{"compound": "tetragonal SnZnCu₂Se₄", "space_group": "I4̄2m, #121", "measured": "SnZnCu2Se4 (I-4): highest zone-centre phonon 236 cm⁻¹ (powder, Raman)", "method": "PBEsol, harmonic, on the crystal relaxed again in that", "remark": "without LO-TO splitting", "highest optical phonon frequency at Γ [cm-1]": 223}
{"compound": "cubic Ti₂Yb₂O₇", "space_group": "Fd3̄m, #227", "method": "HSE06+D3", "computed E_g^dir [eV]": 4.29}
{"compound": "rock-salt BaSe", "space_group": "Fm3̄m, #225", "measured": "volume 35.94 Å³/atom (diffraction)", "method": "PBEsol", "volume per atom [Å3/atom]": 35.1}
{"compound": "Sr2CaWO6", "space_group": "P21/c", "method": "revPBE", "ΔH_f [eV atom⁻¹]": -2.65}
{"compound": "filled skutterudite CeFe4P12", "space_group": "Im-3", "system": "on the r2SCAN structure", "measured": "band gap 0.1 eV (filled skutterudite, NMR)", "method": "B3LYP", "computed E_g^dir [eV]": 1.84}
{"compound": "CoCO3", "space_group": "R-3c", "measured": "a = 4.658, c = 14.958 Å (calcite type (cobalticalcite), 299 K, X-ray diffraction)", "method": "HSE06+D3", "remark": "D3 may have made this false", "lattice parameter a [Å]": 4.642, "c-axis lattice parameter [Å]": 14.822}
{"compound": "rhodochrosite (MnCO₃)", "measured": "a = 4.75, c = 15.65 Å (G0_1 (calcite type))", "method": "PBE0", "lattice parameter a [Å]": 4.775, "c-axis lattice parameter [Å]": 15.732}
{"compound": "CsGeB3O7", "space_group": "Pna21", "method": "r²SCAN", "E_coh [eV atom⁻¹]": 5.95}
{"compound": "orthorhombic Tl₃PS₄", "space_group": "Pnma, #62", "method": "PBE0", "ΔH_f [eV atom⁻¹]": -0.49}
{"compound": "rock-salt NaI", "measured": "C44 7.4 GPa (NaCl structure, single crystal, 298 K, adiabatic, ultrasonic)", "method": "HSE06", "elastic stiffness constant C33 [GPa]": 31.0, "elastic stiffness constant C44 [GPa]": 7.5, "elastic stiffness constant C66 [GPa]": 7.5}
{"compound": "hcp Cd", "measured": "bulk modulus 45 GPa", "method": "HSE06, Reuss's bound, as under hydrostatic pressure", "bulk modulus [GPa]": 45}
{"compound": "MnP-type IrSi", "space_group": "Pnma, #62", "measured": "a = 5.558, b = 3.211, c = 6.273 Å (diffraction, on the paper's own axes)", "method": "MS2", "lattice parameter a [Å]": 5.530, "length of lattice vector b [Å]": 3.202, "c-axis lattice parameter [Å]": 6.286}
{"compound": "rhombohedral Ta₄Na₂O₁₁", "space_group": "R3̄c, #167", "measured": "a = 6.198, c = 36.56 Å (293 K, diffraction)", "method": "MS2", "lattice parameter a [Å]": 6.198, "c-axis lattice parameter [Å]": 36.669}
{"compound": "Si", "measured": "a = 5.43 Å (diamond, 300 K)", "method": "RPBE", "lattice parameter a [Å]": 5.502}
{"compound": "rock-salt CsF", "space_group": "Fm-3m", "measured": "formation enthalpy -531 kJ/mol (298 K)", "method": "rVV10", "ΔH_f [eV atom⁻¹]": -2.82}
{"compound": "Na2MnGe2Se6", "space_group": "I4/mcm", "method": "revPBE+D3", "remark": "D3 may have made this false", "spin moment per Mn atom [μ_B]": 4.07}